Calculated properties

At the SevenNet-0 (machine-learned potential) level, SnO$_2$ (tin dioxide) (P3$_1$21, #152) shows a ΔH$_f$ of -1.37 eV atom⁻¹. Experimentally, SnO2 (tetragonal, P42/mnm) has a formation enthalpy of -580.7 kJ/mol, or -2.006 eV/atom (298 K).
According to PET-OMAD-S (machine-learned potential), C2 Ge1 Ta1 (P6$_3$mc, #186) has a ΔH$_f$ of 0.36 eV atom⁻¹.
According to RPBE+D3, Al1 As2 Ga1 La12 (I4/mmm, #139) (remark: doubtful: it includes the strain energy of another functional's geometry) has a ΔH$_f$ of -0.44 eV atom⁻¹.
At the DFT-LDA level, As1 Bi1 Hf3 P1 Ru3 (P$\bar{6}$, #174) shows a ΔH$_f$ of -0.67 eV atom⁻¹.
At the DFT (PBEsol) level, Ge3 Ni2 Pd4 (Amm2, #38) shows a ΔH$_f$ of -0.50 eV atom⁻¹.
According to r2SCAN+D4, Bi2 S1 Sb6 Se5 Te6 (Pm, #6) (remark: doubtful: it includes the strain energy of another functional's geometry) has a ΔH$_f$ of -0.23 eV atom⁻¹.
According to DFT (PBE), Al4 Ga2 In1 O12 Sc1 (P1, #1) (remark: doubtful: it includes the strain energy of another functional's geometry) has a ΔH$_f$ of -2.61 eV atom⁻¹.
At the PBE+D3(BJ) level, a sheet of In2GaSe3 (Cm) (1 layer) shows a ΔH$_f$ of -0.44 eV atom⁻¹.
According to DFT-LDA, In1 O4 Sc1 Zn1 (R3m, #160) (remark: doubtful: it includes the strain energy of another functional's geometry) has a ΔH$_f$ of -2.45 eV atom⁻¹.
At the DFT-LDA level, Ru1 Si3 W2 Zr3 (Amm2, #38) (remark: doubtful: it includes the strain energy of another functional's geometry) shows a ΔH$_f$ of -0.72 eV atom⁻¹.
At the DFT-LDA level, Ge1 Se4 Sn1 (P2/m, #10) shows a ΔH$_f$ of -0.25 eV atom⁻¹.
At the DFT (r2SCAN) level, Al1 As1 In1 P1 (Pm, #6) (remark: doubtful: it includes the strain energy of another functional's geometry) shows a ΔH$_f$ of -0.51 eV atom⁻¹.
According to DFT (PBE), Al3 Ga1 Lu4 O12 (R3, #146) has a ΔH$_f$ of -3.07 eV atom⁻¹.
At the LAK level, HfTiO4 (Pmmm) shows a ΔH$_f$ of -3.63 eV atom⁻¹. Measurements on HfTiO4 (orthorhombic alpha-PbO2 type, disordered, Pbcn) find a formation enthalpy of -2034 kJ/mol (powder, 298 K, oxide-melt solution calorimetry with tabulated oxide enthalpies).
At the DFT (PBE) level, K3Au3Sb2 (R-3m) shows a ΔH$_f$ of -0.47 eV atom⁻¹.
According to DFT (PBEsol), Ge2 Si2 Ti1 W1 (C2, #5) has a ΔH$_f$ of -0.35 eV atom⁻¹.
At the DFT (PBEsol) level, Ge1 Li1 (I4$_1$/a, #88) (remark: doubtful: it includes the strain energy of another functional's geometry) shows a ΔH$_f$ of -0.30 eV atom⁻¹.
According to MACE-MPA-0 (machine-learned potential), S3 Se1 Sn1 Ta1 (Pm, #6) (remark: doubtful: it includes the strain energy of another functional's geometry) has a ΔH$_f$ of -0.64 eV atom⁻¹.
At the DFT (r2SCAN) level, La1 Lu1 O6 Y2 (Cm, #8) shows a ΔH$_f$ of -3.81 eV atom⁻¹.
At the LAK level, NaBiZrTiO6 (Cm) (remark: doubtful: it includes the strain energy of another functional's geometry) shows a ΔH$_f$ of -2.71 eV atom⁻¹.
At the DFT (PBEsol) level, As1 Ga3 N2 (Imm2, #44) shows a ΔH$_f$ of -0.30 eV atom⁻¹.
According to DFT (r2SCAN), La4Hf2ZrO12 (R-3) (remark: doubtful: it includes the strain energy of another functional's geometry) has a ΔH$_f$ of -3.86 eV atom⁻¹.
According to PET-MAD-S 1.6+D3(BJ) (machine-learned potential), Bi4 Se3 Te3 (C2/m, #12) has a ΔH$_f$ of -0.36 eV atom⁻¹.
According to DFT (r2SCAN), a free-standing 2D crystal of Mo4 S1 Se5 Te2 has a ΔH$_f$ of -0.64 eV atom⁻¹.
According to AM05, Cu5 Pd1 (C2/m, #12) (remark: doubtful: it includes the strain energy of another functional's geometry) has a ΔH$_f$ of -0.03 eV atom⁻¹.
At the DFT (PBEsol) level, Cr1 Cs3 F12 V2 (Amm2, #38) shows a ΔH$_f$ of -2.85 eV atom⁻¹.
According to vdW-DF-C09, Ga2 Pd5 Pt1 (I4/mmm, #139) (remark: doubtful: it includes the strain energy of another functional's geometry) has a ΔH$_f$ of -0.44 eV atom⁻¹.
At the rev-vdW-DF2 level, O2 Pb1 Sn1 (P2$_1$/m, #11) shows a ΔH$_f$ of -1.36 eV atom⁻¹.
At the DFT (r2SCAN) level, Hf2CoPt3Si4 (Cm) (remark: doubtful: it includes the strain energy of another functional's geometry) shows a ΔH$_f$ of -0.75 eV atom⁻¹.
At the SevenNet-0+D3(BJ) (machine-learned potential) level, Sn7ZnO8 (Cm) shows a ΔH$_f$ of -1.36 eV atom⁻¹.
According to DFT-LDA, Al2 Ga9 In1 S9 Se3 (P31m, #157) (remark: doubtful: it includes the strain energy of another functional's geometry) has a ΔH$_f$ of -0.73 eV atom⁻¹.
At the SevenNet-l3i5 (machine-learned potential) level, MoReS4 (Pmma) (remark: doubtful: it includes the strain energy of another functional's geometry) shows a ΔH$_f$ of -0.61 eV atom⁻¹.